Q: What does HISS give for a (112̄0)-oriented surface of Mn₂ZnC (R3̄m) (8.4 Å thick film)?
A: The density of states within about 0.2 eV of the Fermi level is 0.239 states/eV per atom, the spin polarisation near the Fermi level is -19.11 % and the largest spin moment on one atom is 3.486 μB.

Q: What does rVV10 give for an atomically thin sheet of Nb₂Mo₂O₁₁ (R3̄m) (1L)?
A: The cleavage energy is 0.49 J/m².

Task: estimate the DFT (r2SCAN) result for a (1 0 1)-oriented surface of Mn₃Fe₄ (I4/mmm) (8.2 Å thick film) (remark: doubtful: the cells may differ in a second way, such as a distortion that only some of them made, so their differences needn't come from the stated change).
Answer: work function 3.80 eV

Q: What does r2SCAN+SOC give for a (0 1 0)-oriented surface of PdGa₃Sn (P2₁/m) (7.8 Å thick film)?
A: The density of states within about 0.2 eV of the Fermi level is 0.262 states/eV per atom.

Q: What does DFT (r2SCAN) give for Mg₂CdHgTe₄ (I4̄)?
A: The shear modulus (Hill average) is 13.72 GPa, the Young's modulus (Hill average) is 36.84 GPa, the elastic constant C11 is 49.59 GPa, the elastic constant C12 is 33.33 GPa, the elastic constant C13 is 33.50 GPa and the elastic constant C33 is 50.52 GPa.

Task: estimate the hybrid DFT (HSE06) result for Cu at the Mo position in La₂MoO₆ (I4₁/acd) (substituted fraction x = 1/4).
Answer: calculated widest gap near the Fermi level 2.598 eV, calculated gap between filled and empty levels 0.716 eV, net spin moment of the cell 1 μB and largest spin moment on one atom 0.902 μB
When La2MoO6 (I41/acd) is measured, the optical gap is 3.65 eV (at an unstated temperature, by reflection spectroscopy, on a powder).

Q: What does SevenNet-0 (machine-learned potential) give for Mo substituting for Fe (next to 7 Fe, 3 Ni and 4 P) in Fe2NiP (P1) (1 in 16)?
A: The substitution energy is 0.12 eV.

Task: estimate the SOGGA11 result for a neutral O monovacancy (site 5 of 5) in Fe₂B₂O₅ (P1̄) (calculated in a cell of 36 atoms).
Answer: density of states within about 0.4 eV of the Fermi level 0.273 states/eV per atom, spin polarisation near the Fermi level -99.67 %, net spin moment of the cell 32 μB and largest spin moment on one atom 3.657 μB